Simulation summary

- cubic ScTiMn$_{4}$ (F$\bar{4}$3m): DFT (r2SCAN) (remark: doubtful) volume 13.5 Å³ per atom
- L12 Ni$_{3}$Pd: PET-OMat-S (machine-learned potential) lowest optical phonon at the zone centre (negative if imaginary) 164.1 cm⁻¹
- hexagonal TeAsCl (P6$_{3}$mc), +2.4% strain along the [1$\bar{1}$00] axis, no transverse cell relaxation: HSE06+D3 calculated smallest direct gap 1.783 eV, energy relative to the unstrained cell 3.377 meV/atom, uniaxial stress, positive in tension 1.756 GPa
- tetragonal SnSi$_{3}$ (P$\bar{4}$m2): hybrid DFT (HSE06) calculated band gap 0.77 eV
- ScZn2 (P6/mmm): DFT-PBEsol lowest optical phonon at the zone centre (negative if imaginary) 115.5 cm⁻¹
- Sb4O2S2TeSe (Cm), +2% uniaxial strain along [010]: optB88-vdW calculated smallest direct gap 0.857 eV
- rhombohedral Sn$_{2}$Si$_{3}$C$_{4}$Ge (R3m): MS-PBEl formation energy 0.50 eV per atom
- monoclinic HfTi$_{4}$Mn (C2/m), biaxially strained by -1.2% in the (001) plane: DFT (r2SCAN) lattice constant a 9.478 Å, lattice constant b 4.421 Å, lattice constant c 5.529 Å, density 7.188 g/cm³, mean distance to the nearest neighbour 2.535 Å, shortest distance from Hf to its first shell of neighbours 2.765 Å
- tetragonal Al$_{2}$SSe$_{2}$ (I4$_{1}$md): PET-OMAD-S+D3(BJ) (machine-learned potential) volume 25.5 Å³ per atom
- orthorhombic AlGa$_{3}$P$_{2}$AsSb (Pmm2): GFN1-xTB (tight binding) shear modulus (Hill average) 31.34 GPa, Young's modulus (Hill average) 80.90 GPa, highest zone-centre vibration of the computed cell 361.0 cm⁻¹, energy of mixing from Ga4P2AsSb and Al4P2AsSb in the Pmm2 structure -24.33 meV/atom, Poisson's ratio (Hill average) 0.291, Vickers hardness (empirical estimate) 4.732 GPa
- tetragonal CO$_{2}$ (P4$_{2}$/mnm): DFT (LDA) lowest optical phonon at the zone centre (negative if imaginary) 125.7 cm⁻¹
- tetragonal Ni$_{2}$CuIn (I4/mmm): SevenNet-0 (machine-learned potential) formation energy -0.08 eV per atom
- orthorhombic PdNi$_{2}$AgSn$_{2}$ (Cmmm): rMS-RPBEl density of states within about 0.2 eV of the Fermi level 0.496 states/eV per atom
- tetragonal Ag$_{2}$AlBS$_{4}$ (I$\bar{4}$): hybrid DFT (HSE06) calculated smallest direct gap 3.405 eV
- Cd2Au3Si (R-3m), on the lattice of Cd2Ni3Si: hybrid DFT (HSE06) calculated band gap 0.00 eV
- orthorhombic BaSi2 (Pnma): vdW-DF3-opt1 (remark: doubtful: it includes the strain energy of another functional's geometry) formation energy -0.40 eV per atom; vs lab value: formation enthalpy = -140 kJ/mol (powder, Knudsen effusion vapour pressures)